First-principles data

With HSE06, we obtain for potassium lanthanum sulfide (KLaS2) (R-3m, #166) a theoretical energy band gap of 3.53 eV. In experiments on KLaS2 (R-3m), the band gap is 3.82 eV (doped, band edge in photoluminescence excitation).
With r²SCAN, we obtain for FeNiMn2O6 (R3, #146) (remark: not the ground state) an electronic density of states near the Fermi level (within about 0.2 eV) of 0.231 states/eV per atom, a spin polarization near the Fermi level of -92.74 % and a highest spin moment of any atom of 3.818 μB.
Calculations on Zn5CdSiO8 (Immm, #71) with SevenNet-0 (machine-learned potential) yield a formation energy of -1.53 eV/atom.
With PBEsol, we obtain for LiTaO2 (P63/mmc) a bulk modulus B0 of 173 GPa.
With WC, we obtain for RbYO2 (R-3m, #166) (+3.38% shear strain between [11-20] and [1-100]) a theoretical energy band gap of 3.49 eV.
Calculations on NaCaLaBr6 (P3) with r²SCAN yield a Voigt–Reuss–Hill shear modulus of 14.53 GPa, a Young's modulus (Voigt–Reuss–Hill average) of 38.28 GPa, a C11 of 50.10 GPa, a C12 of 22.35 GPa and a C13 of 30.53 GPa.
With PBEsol+D3, we obtain for C28Cl14O6 (P2_1/c, #14) (remark: doubtful: it includes the strain energy of another functional's geometry) a formation energy of -0.15 eV/atom.
Calculations on In4AlAs5 (Cm) (-0.75% biaxial strain in the (100) plane) with HSE06 yield a theoretical energy band gap of 0.87 eV.
Calculations on WFe2Pt (I-4m2, #119) with HSE06 yield a theoretical energy band gap of 0.00 eV.
Calculations on Cu2HgSiS4 (I-42m) with PET-OMAD-S (machine-learned potential) yield a formation energy of -0.45 eV/atom.
Calculations on Cs3Tl2GaO6 (C2/m) (+1.5% biaxial strain in the (010) plane) with HSE06 yield a theoretical minimum direct band gap of 2.476 eV, an E(ε) − E(0) of 2.427 meV atom⁻¹ and an average in-plane stress (tensile positive) of 1.671 GPa.
Calculations on Ba2IrO6 (Fm-3m, #225) (+4.5% biaxial strain in the (110) plane, other dimensions held) with HSE06 (remark: doubtful: the cells may be in different spin or electronic states, so their differences needn't come from the stated change) yield an electronic density of states near the Fermi level (within about 0.2 eV) of 0.487 states/eV per atom, an E(ε) − E(0) of 20.79 meV atom⁻¹ and an average in-plane stress (tensile positive) of 4.290 GPa.
Calculations on BaSrZr2O6 (Amm2, #38) (+2% biaxial strain in the (100) plane) with PBEsol yield a mean atomic volume of 14.8 A^3/atom.
Calculations on CrRh6Au (P4/mmm, #123) with PBEsol yield a transverse sound velocity vt of the polycrystalline aggregate of 3.273 km/s and a Debye temperature from elastic wave velocities of 454.3 K.
Calculations on Ag3Cu4 (I4/mmm, #139) (-2% biaxial strain in the (001) plane) with EAM (force field) (remark: doubtful: it relaxed to a cell whose proportions differ from the given one's by over 8%) yield an E(ε) − E(0) of 3.012 meV atom⁻¹ and an average in-plane stress (tensile positive) of -2.067 GPa.
With GLLB-SC, we obtain for Cs2BaSrTe2F2 (P4mm, #99) (at 1.5 GPa) a theoretical minimum direct band gap of 3.045 eV.